First-principles data

At the r2SCAN+rVV10 level, FeV2TeSe5 (Cm) (remark: doubtful) shows an average DOS within approximately ±0.2 eV of the Fermi level of 0.295 states/eV per atom, a DOS spin polarization near EF of -41.92 % and a maximum atom-resolved spin moment of 2.827 Bohr magnetons.
At the GGA-PBEsol level, hexagonal AuGeLa (P63mc, No. 186) (remark: doubtful: the average over energy may be far from the value at the Fermi level itself, and can even change the other way) shows an average DOS within approximately ±0.2 eV of the Fermi level of 0.404 states/eV per atom.
At the LDA level, CePt (Cmcm) shows an average DOS within approximately ±0.2 eV of the Fermi level of 3.221 states/eV per atom, a mean Fermi velocity ⟨vF⟩ of 1.210 10⁵ m/s, a DOS spin polarization near EF of 47.59 % and a maximum atom-resolved spin moment of 0.344 Bohr magnetons.
At the r²SCAN level, orthorhombic MoTa5 (Cmmm, No. 65) shows an average DOS within approximately ±0.2 eV of the Fermi level of 1.070 states/eV per atom.
At the r2SCAN+D3(BJ) level, 1T-NbS2 (P-3m1) (+2% uniaxial strain along [11-20]) shows an average DOS within approximately ±0.2 eV of the Fermi level of 0.618 states/eV per atom, a mean Fermi velocity ⟨vF⟩ of 4.455 10⁵ m/s, a strain energy of 3.333 meV atom⁻¹ and a uniaxial stress (tension positive) of 2.882 GPa.
According to BLYP, orthorhombic BFe (Pnma, No. 62) (spins ferromagnetic) has an average DOS within approximately ±0.2 eV of the Fermi level of 0.788 states/eV per atom, a DOS spin polarization near EF of -75.98 % and a maximum atom-resolved spin moment of 1.156 Bohr magnetons. Experimentally, BFe (Pnma) has an ordered moment of 1.1 μB (for Fe, 4 K, magnetisation).
According to GGA-PBEsol, tetragonal Sb4Sc5Te (I4/m, No. 87) has an average DOS within approximately ±0.2 eV of the Fermi level of 0.276 states/eV per atom, an arithmetic mean of the Voigt and Reuss shear moduli of 40.69 GPa, an isotropic Young's modulus in the Voigt–Reuss–Hill (VRH) scheme of 102.8 GPa, an elastic stiffness constant C11 of 154.9 GPa, an elastic stiffness constant C12 of 40.15 GPa and an elastic stiffness constant C13 of 21.24 GPa.
At the mBEEF level, 2H-S2Ta (P63/mmc, No. 194) (+0.5% biaxial strain in the (0001) plane) shows an average DOS within approximately ±0.2 eV of the Fermi level of 0.792 states/eV per atom.
At the LDA+SOC level, rhombohedral Nb3Sb2 (R-3m, No. 166) (at 2 GPa) shows an average DOS within approximately ±0.2 eV of the Fermi level of 0.689 states/eV per atom.
At the HSE level, WV4 (I4/m) shows an average DOS within approximately ±0.2 eV of the Fermi level of 0.986 states/eV per atom.
At the LDA level, trigonal Hg2S2SnTe (P3m1, No. 156) shows an average DOS within approximately ±0.2 eV of the Fermi level of 0.263 states/eV per atom.
At the rev-vdW-DF2 level, TiPtSe2Te2 (P3m1) (+1.5% uniaxial strain along [1-100]) shows an average DOS within approximately ±0.2 eV of the Fermi level of 0.469 states/eV per atom, a strain energy of 1.410 meV atom⁻¹ and a uniaxial stress (tension positive) of 1.204 GPa.